First-principles data

CsK3Bi3 in P63/m, hexagonal | r²SCAN | V/N 54.9 Å^3/atom
NaGeTaO5 in C2/c, monoclinic | r²SCAN | V/N 12.8 Å^3/atom; vs expt.: volume = 12.84 Å³/atom (diffraction)
K3Nb3O6(BO3)2 in P31m, trigonal | r²SCAN | V/N 13.3 Å^3/atom; vs expt.: volume = 13.16 Å³/atom (diffraction)
ZrCl4 in Cmmm, orthorhombic | r²SCAN+D4 | V/N 27.3 Å^3/atom; vs expt.: ZrCl4 (P2/c): volume = 27.82 Å³/atom (diffraction)
MgFeAlH6 in F-43m, cubic | r²SCAN | V/N 6.6 Å^3/atom
SrCo2Ga3Al6 in P6/mmm, hexagonal | r²SCAN | V/N 17.3 Å^3/atom
TaWTe4 in Pm, monoclinic | vdW-DF-cx | V/N 25.2 Å^3/atom
Na2LiTbCl6 in R3, rhombohedral | PBEsol | V/N 24.2 Å^3/atom
CuBe3 in I4/mmm, tetragonal | r²SCAN | V/N 8.8 Å^3/atom
NaBaPdH3 in P63/mmc, hexagonal | r²SCAN | V/N 16.1 Å^3/atom
CoPtO2 in R-3m | r²SCAN+U | V/N 10.3 Å^3/atom
BaAu3Ge in P4mm | r²SCAN | V/N 23.6 Å^3/atom
SnPo in R-3m, rhombohedral | r²SCAN+rVV10 | V/N 35.0 Å^3/atom
PdGaO2 in R-3m | r²SCAN | V/N 11.3 Å^3/atom
BaSrNH in R3m | r²SCAN+rVV10 | V/N 21.4 Å^3/atom
K2LiAlH3F3 in R-3m, rhombohedral | r²SCAN+rVV10 | V/N 11.7 Å^3/atom